Crystal & Symmetry & System & Functional & Remark & Result & experimental value \\
\hline
monoclinic Sr2Au4ZnAgAl4 & #12 & at 1 GPa & DFT-HSE06 & - & atomic volume 20.9 A^3/atom & - \\
Zr3C2 & C2/m & - & PET-MAD-S 1.6 (machine-learned potential) & without LO-TO splitting & highest optical phonon frequency at Γ 598 cm⁻¹ & - \\
CdMgSSe & R3m & +0.75% biaxial strain in the (0001) plane & DFT-r2SCAN & - & total (electronic + ionic) dielectric constant 8.0 & - \\
cubic ScTiMo4 intermetallic & #216 & - & WC & - & D(E) averaged from about 0.2 eV below to about 0.2 eV above E_F 0.794 states/eV per atom & - \\
orthorhombic CaYIr2Ga intermetallic & #44 & - & PET-MAD-S 1.6 (machine-learned potential) & - & formation energy from the elements -0.80 eV/atom & - \\
LiMgPdSn-type MnFeCoSi & - & - & BEEF-vdW & - & bulk modulus B_0 226 GPa & - \\
rhombohedral CsRbSrSe2O8 & #160 & - & MS1 & - & formation energy from the elements -1.64 eV/atom & - \\
Sb2SO6 & C2/c & - & DFT-PBEsol & - & bulk modulus B_0 36 GPa & - \\
tetragonal WCo3Al2 intermetallic & #123 & -1.5% biaxial strain in the (001) plane & DFT-PBEsol & - & D(E) averaged from about 0.2 eV below to about 0.2 eV above E_F 0.464 states/eV per atom; strain energy per atom 6.586 meV/atom; avg. in-plane stress (+ = tension) -5.989 GPa & - \\
BaWSe4 & I41/amd & -1% biaxial strain in the (001) plane & DFT-PBEsol & - & frequency of the lowest Γ-point optical mode (negative values denote imaginary frequencies) -29.19 cm⁻¹ & - \\
orthorhombic CuGaSeTe & #24 & - & DFT (LDA) & - & frequency of the lowest Γ-point optical mode (negative values denote imaginary frequencies) 59.21 cm⁻¹ & - \\
orthorhombic In4AlP3Sb2 & #44 & - & DFT-r2SCAN & - & conduction-band effective mass 0.06 m₀ & - \\
tetragonal ordered HgS0.75Se0.25 & #139 & - & optB88-vdW & - & bulk modulus B_0 65 GPa & - \\
orthorhombic Mg2AlNO2 & #36 & - & MS1 & - & atomic volume 11.5 A^3/atom & - \\
orthorhombic BaZnGa intermetallic & #44 & - & DFT-HSE06 & - & formation energy from the elements -0.35 eV/atom & - \\
CuMn2As2O8 & P-1 & on the lattice of CuZn2As2O8 & TPSSh & - & magnetic moment per atom 0.85 Bohr magnetons per atom & - \\
rhombohedral ordered Sn0.75Si0.25O2 & #148 & - & AM05 & - & harmonic mean of the directional hole effective masses 2.443 m₀ & - \\
tetragonal CsO4I & #141 & - & DFT-r2SCAN & - & harmonic mean of the directional hole effective masses 4.361 m₀; max. Γ phonon freq. (computed cell) 869.9 cm⁻¹ & - \\
tetragonal calcium lead tin telluride (CaPb2SnTe4) & #123 & - & DFT-PBEsol & - & harmonic mean of the directional hole effective masses 0.118 m₀; arithmetic mean of the Voigt and Reuss shear moduli 25.98 GPa; isotropic Young's modulus in the Voigt–Reuss–Hill (VRH) scheme 65.14 GPa; elastic stiffness c11 80.26 GPa; elastic stiffness c12 47.56 GPa & - \\
orthorhombic In4N2AsSb & #25 & - & DFT (LDA) & doubtful: it includes the strain energy of another functional's geometry & formation energy from the elements 0.12 eV/atom & - \\
orthorhombic SrMgSn intermetallic & #62 & - & DFT-r2SCAN & - & density 4.322 g/cc; average nearest-neighbor distance 3.110 Å; a 8.203 Å; b 4.898 Å; c-axis lattice parameter 8.821 Å; mean bond length between the Sn site and its 9 nearest neighbours 3.268 Å & a = 8.18, b = 4.92, c = 8.75 Å (diffraction, on the paper's own axes) \\
rhombohedral In4Ga3N3As4 & #160 & - & DFT-PBEsol & - & formation energy from the elements 0.02 eV/atom & - \\
hexagonal CaCdOSe & #186 & - & DFT-PBEsol & - & conduction-band effective mass 0.18 m₀ & - \\
cubic calcium cadmium silicide (Ca2CdSi) & #225 & - & vdW-DF-cx & - & atomic volume 24.2 A^3/atom & - \\
cubic HfIrCo4 intermetallic & #216 & - & DFT (LDA) & - & D(E) averaged from about 0.2 eV below to about 0.2 eV above E_F 1.355 states/eV per atom; spin polarization near E_F -64.23 %; maximum site-projected spin moment 1.431 Bohr magnetons & - \\
orthorhombic NbPt2 intermetallic & #71 & - & DFT-r2SCAN & - & a 2.808 Å; b 3.970 Å; c-axis lattice parameter 8.523 Å; density 16.88 g/cc; average nearest-neighbor distance 2.803 Å & a = 2.801, b = 3.951, c = 8.459 Å (diffraction, on the paper's own axes) \\
cubic Sc2AgIn intermetallic & #225 & - & DFT-HSE06 & - & formation energy from the elements -0.44 eV/atom & - \\
monoclinic ordered Mg0.5Hg0.5S & #12 & - & HSE06@PBE & - & calculated VBM–CBM gap 2.64 eV & - \\
tetragonal In & #139 & - & sX-LDA & doubtful: the k-mesh, or the interpolation on it, may be too coarse & D(E) averaged from about 0.2 eV below to about 0.2 eV above E_F 0.406 states/eV per atom & - \\
2H-WSe2 & #194 & - & HSE06+D3(BJ) & - & calculated VBM–CBM gap 1.47 eV & band gap = 1.2 eV (2H) \\
cubic rubidium tin hydride (Rb2SnH6) & #225 & on the lattice of K2SnH6 & AM05 & - & calculated lowest direct bandgap 1.805 eV & - \\
cubic niobium silicide (NbSi) & #225 & - & RPA@r²SCAN & - & ΔE relative to Cmcm 378.6 meV/atom & - \\